Calculated properties

revPBE predicts that NiB (space group Cmcm) (-1.2% biaxial strain in the (100) plane) has a density of states within about 0.2 eV of the Fermi level of 0.287 states/eV per atom and a mean Fermi velocity of 4.424 10⁵ m/s.

DFT-PBEsol gives AgCuPt (space group F-43m, #216) a density of states within about 0.2 eV of the Fermi level of 0.311 states/eV per atom, a shear modulus (Hill average) of 28.49 GPa, a Young's modulus (Hill average) of 80.28 GPa, an elastic constant C11 of 189.2 GPa, an elastic constant C12 of 125.3 GPa and an elastic constant C44 of 26.38 GPa.

DFT-r2SCAN predicts that L12 YPd3 has a density of states within about 0.2 eV of the Fermi level of 0.461 states/eV per atom and a mean Fermi velocity of 4.742 10⁵ m/s.

DFT-PBE gives hexagonal tungsten monocarbide (uniaxial [0001] strain of +1.2%) a density of states within about 0.2 eV of the Fermi level of 0.142 states/eV per atom, a Drude plasma energy (mean over directions) of 3.102 eV, a Drude plasma energy (in the basal plane) of 2.975 eV, a Drude plasma energy (along c) of 3.341 eV, a resistivity times mean free path, ρλ (mean over directions) of 27.67 10⁻¹⁶ Ω m² and a resistivity times mean free path, ρλ (in the basal plane) of 28.40 10⁻¹⁶ Ω m².

DFT-PBEsol gives platinum a density of states within about 0.2 eV of the Fermi level of 1.784 states/eV per atom, a mean Fermi velocity of 4.312 10⁵ m/s, a Drude plasma energy (mean over directions) of 8.923 eV and a resistivity times mean free path, ρλ (mean over directions) of 3.416 10⁻¹⁶ Ω m². Experiment gives it a plasma energy of 5.1 eV.

DFT-r2SCAN gives rock salt tantalum(IV) carbide (+1.6% isotropic strain within the (001) plane) a density of states within about 0.2 eV of the Fermi level of 0.312 states/eV per atom, a mean Fermi velocity of 9.768 10⁵ m/s, a Drude plasma energy (mean over directions) of 8.288 eV, a Drude plasma energy (in the basal plane) of 8.242 eV, a Drude plasma energy (along c) of 8.378 eV and a resistivity times mean free path, ρλ (mean over directions) of 7.112 10⁻¹⁶ Ω m². In experiments on unstrained TaC (Fm-3m), the plasma energy is 7.9 eV (fit to optical phase data).

revPBE predicts that purple plague (gold dialuminide) has a density of states within about 0.2 eV of the Fermi level of 0.301 states/eV per atom and a mean Fermi velocity of 11.22 10⁵ m/s.

DFT-PBE predicts that Ti2InGe (space group P63/mmc) has a density of states within about 0.2 eV of the Fermi level of 0.624 states/eV per atom.

DFT-r2SCAN predicts that Ti2CuIn (space group I4/mmm, #139) has a density of states within about 0.2 eV of the Fermi level of 1.161 states/eV per atom, a mean Fermi velocity of 3.588 10⁵ m/s, a Drude plasma energy (mean over directions) of 5.361 eV, a Drude plasma energy (in the basal plane) of 5.843 eV, a Drude plasma energy (along c) of 4.236 eV and a resistivity times mean free path, ρλ (mean over directions) of 6.987 10⁻¹⁶ Ω m².

optB88-vdW gives iridium (-3% isotropic strain within the (001) plane) a density of states within about 0.2 eV of the Fermi level of 0.937 states/eV per atom, a mean Fermi velocity of 7.870 10⁵ m/s, a Drude plasma energy (mean over directions) of 10.82 eV, a Drude plasma energy (in the basal plane) of 10.65 eV, a Drude plasma energy (along c) of 11.15 eV and a resistivity times mean free path, ρλ (mean over directions) of 3.602 10⁻¹⁶ Ω m². As measured, Ir (Fm-3m) has a product of resistivity and mean free path of 3.8 10⁻¹⁶ Ω m² (film, 295 K, by Fuchs' model, Fuchs-Sondheimer fit of resistivity against thickness).

PBE+SOC predicts that rock salt columbium carbide (space group Fm-3m, #225) has a density of states within about 0.2 eV of the Fermi level of 0.358 states/eV per atom and a mean Fermi velocity of 8.135 10⁵ m/s.

r²SCAN+D3(BJ) predicts that Zr3CN2 (space group P-3m1) has a density of states within about 0.2 eV of the Fermi level of 0.285 states/eV per atom.

DFT (LDA) gives L21 ZrNi2Al a density of states within about 0.2 eV of the Fermi level of 0.780 states/eV per atom and a mean Fermi velocity of 3.573 10⁵ m/s.

WC predicts that NbZrN2 (space group P-6m2, #187) has a density of states within about 0.2 eV of the Fermi level of 0.379 states/eV per atom.

AM05 gives B2 MgY (uniaxial [110] strain of +0.8%) a density of states within about 0.2 eV of the Fermi level of 1.243 states/eV per atom, a mean Fermi velocity of 2.925 10⁵ m/s, a Drude plasma energy (mean over directions) of 3.835 eV, a resistivity times mean free path, ρλ (mean over directions) of 11.26 10⁻¹⁶ Ω m², an energy relative to the unstrained cell of 0.283 meV/atom and a uniaxial stress, positive in tension of 0.458 GPa.

DFT-r2SCAN predicts that Ru2CuAl (space group Fm-3m, #225) has a density of states within about 0.2 eV of the Fermi level of 1.171 states/eV per atom, a mean Fermi velocity of 3.701 10⁵ m/s, a Drude plasma energy (mean over directions) of 6.709 eV and a resistivity times mean free path, ρλ (mean over directions) of 5.273 10⁻¹⁶ Ω m².